{"compound": "InAg2BSe4", "space_group": "I-4, no. 82", "method": "r²SCAN-L", "hole effective mass mh* harmonically averaged over directions [mₑ]": 0.726}
{"compound": "AuAg3Se2", "space_group": "R32, no. 155", "system": "-2% uniaxial strain along [11-20]", "method": "r2SCAN meta-GGA", "average volume per atom [Å^3/atom]": 22.2, "lab value": "unstrained AuAg3Se2 (I4132): volume = 20.52 Å³/atom (diffraction)"}
{"compound": "Mo2VSiC4", "space_group": "P3m1, no. 156", "method": "HSE06 hybrid DFT", "calculated band gap Eg [eV]": 0.00}
{"compound": "A15 Nb3Ge", "system": "+1.5% uniaxial strain along [110], other dimensions held", "method": "r²SCAN+SOC", "calculated band gap Eg [eV]": 0.00, "lab value": "unstrained Nb3Ge (Pm-3n): band gap = 0 eV (a metal, no gap)"}
{"compound": "Mo5Nb", "space_group": "Cmmm, no. 65", "method": "r2SCAN meta-GGA", "density of states within about 0.2 eV of the Fermi energy [states/eV per atom]": 0.497}
{"compound": "ZnCo2In", "space_group": "P4/mmm", "method": "r2SCAN meta-GGA", "average volume per atom [Å^3/atom]": 13.1}
{"compound": "RhPdTi2La", "space_group": "I4mm, no. 107", "method": "vdW-DF-cx", "average volume per atom [Å^3/atom]": 19.9}
{"compound": "Zn2AuCaSi", "space_group": "I4mm, no. 107", "system": "-3.6% uniaxial strain along [100]", "method": "DFT (PBEsol)", "remark": "without LO-TO splitting", "highest phonon wavenumber at q = 0 (without LO–TO splitting) [cm-1]": 342}
{"compound": "BaAg2InSn", "space_group": "I-4m2", "method": "DFT (PBEsol)", "density of states within about 0.2 eV of the Fermi energy [states/eV per atom]": 0.533, "G_Hill [GPa]": 20.37, "Hill-averaged Young's modulus [GPa]": 54.24, "second-order elastic constant C11 [GPa]": 82.00, "second-order elastic constant C12 [GPa]": 24.74, "second-order elastic constant C13 [GPa]": 50.10}
{"compound": "CuCo4Y5", "space_group": "P4/mmm, no. 123", "method": "HSE06 hybrid DFT", "net spin moment [Bohr magnetons per atom]": 0.25}
{"compound": "Zn4MgSSe4", "space_group": "R3m, no. 160", "method": "r2SCAN meta-GGA", "hole effective mass mh* harmonically averaged over directions [mₑ]": 0.384}
{"compound": "Al3In2PAs4", "space_group": "I-4m2, no. 119", "system": "at 8 GPa", "method": "DFT (PBEsol)", "calculated direct band gap [eV]": 1.075}